First-principles data

With PBEsol, we obtain for a sheet of ZrTaSnS6 a density of states within about 0.4 eV of the Fermi level of 0.261 states/eV per atom. Calculations on La₂LuO₆Y (P3m1) with PBE yield a lattice constant a of 3.798 Å, a lattice constant c of 12.06 Å, a density of 7.029 g/cm³, a mean distance to the nearest neighbour of 2.316 Å and a shortest distance between two atoms of 2.180 Å. Calculations on AgTh₂ (I4/mcm) with PBEsol yield a lowest optical phonon at the zone centre (negative if imaginary) of 58.95 cm⁻¹. Calculations on AuPdSn₈ (C222) with r²SCAN yield a volume of 25 Å³ per atom. With PBE+D3(BJ), we obtain for S₂Se₂SnZr (Pm) a mean spacing of the layers of 5.903 Å. Calculations on germanium dioxide (P4₃2₁2) with r²SCAN yield a calculated band gap of 4.2 eV. In experiments on GeO2 (rutile, P42/mnm), the band gap is 4.68 eV (10 K, optical absorption). Calculations on N₄Nb₃Ta (C2) with AM05 yield a formation energy of -1.4 eV per atom. With r²SCAN, we obtain for Sn substituting for In in Sc2InN3 (P-3m1) (1 in 8) a lattice constant a of 3.227 Å, a lattice constant c of 15.65 Å, a mean distance from the doped site to its 6 nearest neighbours of 2.240 Å and a change in volume per atom of -0.234 %. Calculations on the MoW₂(0 0 1) surface (I4/mmm) (14.2 Å thin film) with WC yield a calculated band gap of 0.0 eV. Calculations on InN₂Sc (P4/mmm) with PBEsol (remark: without LO-TO splitting) yield a highest zone-center phonon frequency of 508 cm⁻¹. With LDA, we obtain for a freestanding sheet of BiIn₂Sb (P4mm) (4-layer) (remark: doubtful) a density of states within about 0.2 eV of the Fermi level of 0.253 states/eV per atom. Calculations on vanadium aluminum carbide MAX phase (P6₃/mmc) with PET-OMat-S (machine-learned potential) yield a volume of 12 Å³ per atom. Calculations on the (11-20) surface of Al2AsSb (P3m1) (4.2 Å film) with PBE0@PBE yield an electron affinity of 3.2 eV. Calculations on the AlGaP₂(11-20) surface (P3m1) (9.6 Å thin film) with PBEsol (remark: doubtful: it includes the strain energy of another functional's geometry) yield a surface energy of 0.9 J/m². With PBEsol, we obtain for an O-on-C substitution (O_C) in CNTi₂ (R-3m) (on 1 of 7 sublattice sites) a density of states within about 0.4 eV of the Fermi level of 0.325 states/eV per atom. Calculations on the scheelite-type CaF₄Zn(0 0 1) surface (5.5 Å thin film) with r²SCAN yield an electron affinity of 2.7 eV. With PBE+D3(BJ), we obtain for a freestanding sheet of 2H beta-gallium selenide (layer count 1) a formation energy of -0.5 eV per atom. With r²SCAN, we obtain for the (100) surface of AgCuAl (I4mm) (4.7 Å film) a work function of 4.2 eV. Calculations on the hcp rhodium(0001) surface (10.8 Å thin film) with LDA yield a density of states within about 0.2 eV of the Fermi level of 1.660 states/eV per atom. Calculations on AgCuSc₂ (Fm-3m) with PET-OMat-S (machine-learned potential) yield a formation energy of -0.3 eV per atom. Calculations on Ge₃Si (P-4m2) with PET-OMat-S (machine-learned potential) yield a formation energy of 0.0 eV per atom. With HSEsol, we obtain for a freestanding sheet of S₃SeW₂ (Pmc2₁) (layer count 1) (remark: doubtful) an ionization potential of 6.2 eV. With PBE, we obtain for IrO₈Ru₂W (P2/m) a density of states within about 0.4 eV of the Fermi level of 0.615 states/eV per atom and an energy of mixing from WRu3O8 and WIr3O8 in the P2/m structure of 0.463 meV/atom. With SevenNet-0 (machine-learned potential), we obtain for the (11-20) surface of NbMoCN (P3m1) (7.3 Å film) a surface energy of 1.6 J/m².